Computed values

calcium zirconium phosphate (R-3) by r2SCAN meta-GGA => volume 15 Å3/atom
LaBS3 (Pna21) by r2SCAN meta-GGA => volume 21 Å3/atom
Rb3FeO3 (C2/m) by r2SCAN+U => volume 20 Å3/atom
davanite (K2TiSi6O15) by r2SCAN meta-GGA => volume 13 Å3/atom [measured: volume 13.22 Å³/atom (diffraction)]
AgPtAsO6 (P-31c) by r2SCAN meta-GGA => volume 11 Å3/atom
Ge3Se2S (C2/m) by r2SCAN meta-GGA => volume 21 Å3/atom
silver pyrosulfate (P-1) by r2SCAN meta-GGA => volume 13 Å3/atom
Ba2YbBiO6 (R-3) by r2SCAN meta-GGA => volume 16 Å3/atom
Ti4GaN2 (Cmcm) by r2SCAN meta-GGA => volume 12 Å3/atom
ThNCl (P4/nmm) by r2SCAN meta-GGA => volume 20 Å3/atom
pyrochlore Nd2Pt2O7 by r2SCAN meta-GGA => volume 13 Å3/atom [measured: volume 12.80 Å³/atom (diffraction)]
Mg2ScSbO6 (R3) by r2SCAN meta-GGA => volume 11 Å3/atom